Q: What does r²SCAN give for InAl2Bi3 in P3m1 (remark: without LO-TO splitting)?
A: The highest-frequency Γ mode without LO–TO splitting is 291 cm^-1.

Q: What does GGA-PBEsol give for L12 NbCo3 in Pm-3m (remark: without LO-TO splitting)?
A: The highest-frequency Γ mode without LO–TO splitting is 267 cm^-1.

Q: What does GGA-PBE give for ZrAl3 in Pm-3m (on the lattice of RhAl3) (remark: without LO-TO splitting)?
A: The highest-frequency Γ mode without LO–TO splitting is 421 cm^-1.

Task: estimate the GGA-PBE result for zinc-blende gallium arsenide in F-43m (remark: without LO-TO splitting).
Answer: highest-frequency Γ mode without LO–TO splitting 252 cm^-1
In experiments on GaAs (F-43m), the highest zone-centre phonon is 269.1 cm⁻¹ (polycrystal, 295 K, micro-Raman).

Task: estimate the PET-OMAD-S (machine-learned potential) result for VZr2TaSi4 in Pmmm (remark: without LO-TO splitting).
Answer: highest-frequency Γ mode without LO–TO splitting 376 cm^-1

Task: estimate the PET-OMat-S (machine-learned potential) result for Ru2CoNiSi8 in P2/m (remark: without LO-TO splitting).
Answer: highest-frequency Γ mode without LO–TO splitting 355 cm^-1

Task: estimate the rigid-ion Morse (force field) result for SrFe2TiO6 in R32 (remark: without LO-TO splitting).
Answer: highest-frequency Γ mode without LO–TO splitting 817 cm^-1

Q: What does MACE-MPA-0+D3(BJ) (machine-learned potential) give for ZrSSe in P3m1 (remark: without LO-TO splitting)?
A: The highest-frequency Γ mode without LO–TO splitting is 302 cm^-1.

Q: What does MACE-MPA-0+D3(BJ) (machine-learned potential) give for InGaSSe in P-6m2 (at 6 GPa) (remark: without LO-TO splitting)?
A: The highest-frequency Γ mode without LO–TO splitting is 339 cm^-1.

Task: estimate the GGA-PBEsol result for RhPtAl2 in P4/mmm (-2.25% biaxial strain in the (001) plane) (remark: without LO-TO splitting).
Answer: highest-frequency Γ mode without LO–TO splitting 376 cm^-1

Task: estimate the PBE+D3 result for Cu4NH in P-43m (+2.4% biaxial strain in the (001) plane) (remark: without LO-TO splitting).
Answer: highest-frequency Γ mode without LO–TO splitting 1350 cm^-1

Task: estimate the PET-OMat-S (machine-learned potential) result for TaTi3Si4 in Pmmm (remark: without LO-TO splitting).
Answer: highest-frequency Γ mode without LO–TO splitting 381 cm^-1

Task: estimate the PET-MAD-S 1.6+D3(BJ) (machine-learned potential) result for ordered Cd0.5Zn0.5S in R3m (remark: without LO-TO splitting).
Answer: highest-frequency Γ mode without LO–TO splitting 347 cm^-1

Task: estimate the GGA-PBE result for Y2ScGaN4 in R-3m (on the lattice of Y2ScInN4) (remark: without LO-TO splitting).
Answer: highest-frequency Γ mode without LO–TO splitting 547 cm^-1

Q: What does PET-OMat-S (machine-learned potential) give for SnCdSeTe in P4mm (remark: without LO-TO splitting)?
A: The highest-frequency Γ mode without LO–TO splitting is 133 cm^-1.

Task: estimate the PBE+D3(BJ) result for magnesium iodide (MgI2) in R-3m (remark: without LO-TO splitting).
Answer: highest-frequency Γ mode without LO–TO splitting 267 cm^-1